Computed values

Within rVV10, a sheet of CrSiTe3 (R-3) (1 layer) is found to have an electron affinity (EA) of 4.58 eV.

a (112̄0)-oriented ferroelectric lithium niobate surface (5.1 Å thin film) was studied in r²SCAN+rVV10, where its electron affinity (EA) equals 2.56 eV. In the lab, LiNbO3 (R3c) shows an electron affinity of 1.5 eV.

Within HSE06@PBE, a (112̄0)-oriented wurtzite aluminum phosphide surface (9.7 Å thin film) is found to have an electron affinity (EA) of 3.65 eV.

a (100)-oriented polar orthorhombic zirconia surface (7.9 Å thin film) was studied in HSE06@PBE, where its electron affinity (EA) equals 3.04 eV. Experiment gives ZrO2 (phase not stated) an electron affinity of 2.5 eV.

a (110)-oriented zincblende zinc sulfide surface (9.5 Å thin film) was studied in HSE06@PBE, where its electron affinity (EA) equals 3.24 eV. When it is measured, the electron affinity is 3.8 eV ((110) face, photoemission ionisation energy minus band gap).

Within rVV10, a sheet of ThTe2I2 (C2/m) (2 layers) is found to have an electron affinity (EA) of 4.60 eV.

a (101̄1)-oriented rosiaite-type strontium metaantimonate surface (3.5 Å thin film) was studied in HSE06@PBE, where its electron affinity (EA) equals 4.20 eV.

Within r2SCAN meta-GGA, a (112̄0)-oriented AlInNSb surface (#156) (7.8 Å thin film) is found to have an electron affinity (EA) of 4.58 eV.

Within DFT (PBE), a (112̄0)-oriented AlInPAs surface (#156) (8.2 Å thin film) is found to have an electron affinity (EA) of 3.84 eV.

Within HSE06@PBE, a (112̄0)-oriented AlInSe₃ surface (#161) (10.0 Å thin film) is found to have an electron affinity (EA) of 4.70 eV.

The (110) surface of SnS2 (I-42d) (11.7 Å film) was studied in DFT (PBEsol), where its electron affinity (EA) equals 5.00 eV. In the lab, SnS2 (P-3m1) shows an electron affinity of 4.16 eV (single crystal, 300 K, slight surface contamination, possible band bending, XPS and IPES).

The (101̄0) surface of MgTe (magnesium telluride) (#186) (8.0 Å thin film) was studied in DFT (PBE), where its electron affinity (EA) equals 3.66 eV.

A two-dimensional (2D) nanosheet of GaTeCl (#58) (1L) was studied in PBE+D3(BJ), where its electron affinity (EA) equals 4.19 eV.

Within DFT (PBE), a (001)-oriented orthorhombic perovskite barium zirconium sulfide surface (3.5 Å thin film) is found to have an electron affinity (EA) of 4.10 eV.

Within HSE06 hybrid DFT, a (110)-oriented zincblende gallium antimonide surface (6.5 Å thin film) is found to have an electron affinity (EA) of 4.31 eV. In the lab, it shows an electron affinity of 4.06 eV (single crystal, (110) face, photoelectric threshold minus gap).

Within rev-vdW-DF2, a (100)-oriented BiLiSeTe surface (#31) (6.7 Å thin film) is found to have an electron affinity (EA) of 4.41 eV.

The (11-20) surface of AgHF2 (R-3m) (5.6 Å film) was studied in DFT (PBE), where its electron affinity (EA) equals 3.83 eV.

a (112̄0)-oriented B₂NP surface (#160) (7.3 Å thin film) was studied in DFT (PBE), where its electron affinity (EA) equals 4.82 eV.

A two-dimensional (2D) nanosheet of ordered MoS₀.₅Se₁.₅ (#31) (1L) was studied in r²SCAN+D3(BJ) (remark: doubtful), where its electron affinity (EA) equals 4.22 eV.

a (110)-oriented zincblende gallium nitride surface (#216) (8.0 Å thin film) was studied in PBEsol+D3(BJ), where its electron affinity (EA) equals 4.40 eV. As measured, GaN (P63mc) has an electron affinity of 4.1 eV.

A two-dimensional (2D) nanosheet of Bi₂Se₃ (bismuth selenide) was studied in DFT (PBEsol), where its electron affinity (EA) equals 5.12 eV.

Within vdW-DF-C09, a two-dimensional (2D) nanosheet of Sn₃S₄Se₂ (#12) (2-layer-thick film) is found to have an electron affinity (EA) of 5.47 eV.

Within PBE+D3(BJ), a (100)-oriented ordered Mg₀.₅Zn₀.₅O surface (#31) (8.3 Å thin film) is found to have an electron affinity (EA) of 3.38 eV.

A sheet of Mo2Te3S (Cm) (1 layer) was studied in r2SCAN meta-GGA (remark: doubtful), where its electron affinity (EA) equals 4.21 eV.

a (112̄0)-oriented CuYTe₂ surface (#156) (8.6 Å thin film) was studied in DFT-LDA, where its electron affinity (EA) equals 3.63 eV.

a (112̄0)-oriented Al₂InN₂As surface (#156) (5.2 Å thin film) was studied in DFT-LDA, where its electron affinity (EA) equals 4.83 eV.

Within DFT-LDA, the (100) surface of BaCaZr2O6 (Imm2) (11.7 Å film) is found to have an electron affinity (EA) of 2.03 eV.

Within DFT (PBE), a (110)-oriented c-silicon surface (H-terminated 15.5 Å slab) is found to have an electron affinity (EA) of 3.76 eV.

Within HSE06@PBE, a two-dimensional (2D) nanosheet of ordered In₀.₅Ga₀.₅S (#160) (2-layer-thick film) (remark: doubtful) is found to have an electron affinity (EA) of 4.62 eV.

A two-dimensional (2D) nanosheet of Sc₂SeS₂ was studied in HSE06 hybrid DFT, where its electron affinity (EA) equals 4.75 eV.

a (110)-oriented SnPb₄Se₅ surface (#139) (6.1 Å thin film) was studied in DFT (PBEsol), where its electron affinity (EA) equals 3.25 eV.

Within DFT (PBEsol), a two-dimensional (2D) nanosheet of HfSSe (#160) (1L) is found to have an electron affinity (EA) of 5.82 eV.